Within PBE+D3(BJ), BiS₃Sb (space group P2₁/m, #11) is found to have a B_0 of 33 GPa.

Within GGA-PBEsol, AlC₂Ta₃ MAX phase ([0001] axis strained uniaxially by +1%) is found to have a V/N of 13.1 Å³ per atom. In the lab, unstrained AlC2Ta3 (P63/mmc) shows a volume of 13.32 Å³/atom (293 K, diffraction).

Within PBEsol+SOC, hcp lanthanum metal ((0001) plane strained biaxially by +0.8%) is found to have a N(E) within ~0.2 eV of E_F of 1.994 states/eV per atom.

Within PBE+U, F₇Mn₂O₅V₂ (space group C2, #5) is found to have a ΔH_f of -2.44 eV/atom.

fluorite-type cobalt disilicide (space group Fm-3m, #225) (at 2 GPa) was studied in rSCAN, where its N(E) within ~0.2 eV of E_F equals 0.321 states/eV per atom and its average v_F equals 7.862 10⁵ m/s.

BCErMn (space group P4₁, #76) was studied in GGA-PBE, where its V/N equals 13.1 Å³ per atom.

Within GGA-PBEsol, half-Heusler BiLuPt is found to have a V/N of 23.7 Å³ per atom.

Mg₂O₄S₂SnZr (space group I4/m, #87) was studied in DFT-LDA, where its ΔH_f equals -1.98 eV/atom.